When ordered CaAg3Al0.5Ga1.5 (P-6m2) is calculated with DFT (PBEsol), the formation energy is -0.27 eV per atom.

When Mg2YAg3 (P4/mmm) is calculated with DFT (r2SCAN), the density of states within about 0.2 eV of the Fermi level is 0.458 states/eV per atom, the Drude plasma energy (mean over directions) is 6.301 eV, the Drude plasma energy (in the basal plane) is 6.544 eV, the Drude plasma energy (along c) is 5.784 eV, the resistivity times mean free path, ρλ (mean over directions) is 11.11 10⁻¹⁶ Ω m² and the resistivity times mean free path, ρλ (in the basal plane) is 10.48 10⁻¹⁶ Ω m².

When ScPt5Si (P4/mmm) is calculated with DFT (r2SCAN), the lattice constant a is 3.949 Å, the lattice constant c is 7.022 Å, the density is 15.90 g/cm³ and the mean distance to the nearest neighbour is 2.553 Å.

When Ag3SO4F (P-43m) (at 8 GPa) is calculated with PBEsol+D3(BJ), the calculated smallest direct gap is 1.742 eV.

We ran hybrid DFT (HSE06) on Cs2CaCd2Te4 (C2/m) and found that its calculated smallest direct gap is 2.356 eV and its hole mass (harmonic mean over directions) is 0.568 m_e.

We ran vdW-DF-cx on ordered Ga0.5Al1.5NSb (P3m1) (remark: doubtful: it includes the strain energy of another functional's geometry) and found that its formation energy is -0.35 eV per atom.

When Zr2MoAu (P4/mmm) is calculated with PET-MAD-S 1.6 (machine-learned potential), the bulk modulus is 119 GPa.

We ran DFT (LDA) on lithium oxide (Li2O) (P42/mnm) and found that its formation energy is -2.05 eV per atom. As measured, Li2O (Fm-3m) has a formation enthalpy of -2.06 eV/atom (298 K).

When nitrogen (N) (P-1) (under 2 GPa pressure) is calculated with HSE06+D3, the volume is 16.5 Å³ per atom.

When MnReRh4Al6 (I4/mmm) is calculated with hybrid DFT (HSE06), the volume is 13.4 Å³ per atom.

We ran hybrid DFT (HSE06) on Rb2GeF2Cl4 (I4/mmm) (remark: doubtful: it includes the strain energy of another functional's geometry) and found that its formation energy is -1.93 eV per atom.

We ran r2SCAN+rVV10 on ordered ZrS0.5Se1.25Te0.25 (P3m1) (with the lattice vectors of Sn4S2Se5Te) and found that its calculated band gap is 0.00 eV.

We ran DFT (PBEsol) on Al2B3As3Sb2 (Imm2) (under 16 GPa pressure) and found that its lowest optical phonon at the zone centre (negative if imaginary) is 13.75 cm⁻¹.

When CaCuMgSi2 (I-4m2) is calculated with PET-MAD-S 1.6 (machine-learned potential), the bulk modulus is 66 GPa.

We ran r2SCAN+D3(BJ)-ATM on KRhSe2 (P-3m1) (with the lattice vectors of KRhS2) and found that its calculated smallest direct gap is 1.369 eV.

When zirconium diselenide (ZrSe2) (R-3m) (under 4 GPa pressure) is calculated with HSE06+D3(BJ), the calculated band gap is 0.34 eV. In experiments on ZrSe2 (P-3m1) at ambient pressure, the band gap is 1.12 eV (single crystal, optical absorption).

We ran DFT (r2SCAN) on NbRhNi (I4mm) (with the lattice vectors of NbRhAu) and found that its resistivity times mean free path, ρλ (in the basal plane) is 12.74 10⁻¹⁶ Ω m² and its resistivity times mean free path, ρλ (along c) is 24.14 10⁻¹⁶ Ω m².

When SrBi2O4 (C2/m) (-0.75% equibiaxial strain in (100)) is calculated with rVV10 (remark: without LO-TO splitting), the highest zone-center phonon frequency is 625 cm⁻¹.

When lithium indium oxide (LiInO2) (I-42d) is calculated with DFT (r2SCAN), the lowest optical phonon at the zone centre (negative if imaginary) is 121.5 cm⁻¹, the mean electronic relative permittivity is 3.708, the long-wavelength refractive index (mean over directions) is 1.926 and the birefringence (extraordinary less ordinary index) is 0.043.

We ran MACE-MPA-0 (machine-learned potential) on CdCu2O3 (Pmmn) and found that its volume is 12.7 Å³ per atom.

We ran r2SCAN+D3(BJ) on LaBiO2Se (P21/m) (ε_[001] = +3%, uniaxial) and found that its mean electronic relative permittivity is 6.551 and its long-wavelength refractive index (mean over directions) is 2.560.

We ran hybrid DFT (HSE06) on NaAg4Cl5 (I4/mmm) (+0.75% uniaxial strain along [001]) and found that its lattice constant a is 3.958 Å, its lattice constant c is 28.25 Å, its density is 4.740 g/cm³, its mean distance to the nearest neighbour is 2.799 Å, its shortest distance from Na to its first shell of neighbours is 2.799 Å and its longest distance from Na to its first shell of neighbours is 2.844 Å.

When RuB (P-6m2) is calculated with SG4, the density of states within about 0.2 eV of the Fermi level is 0.267 states/eV per atom and the mean Fermi velocity is 6.744 10⁵ m/s.

When chalcopyrite silver gallium telluride is calculated with Hartree-Fock+SOC, the volume is 34.6 Å³ per atom. Measurements on it find a volume of 29.51 Å³/atom (diffraction).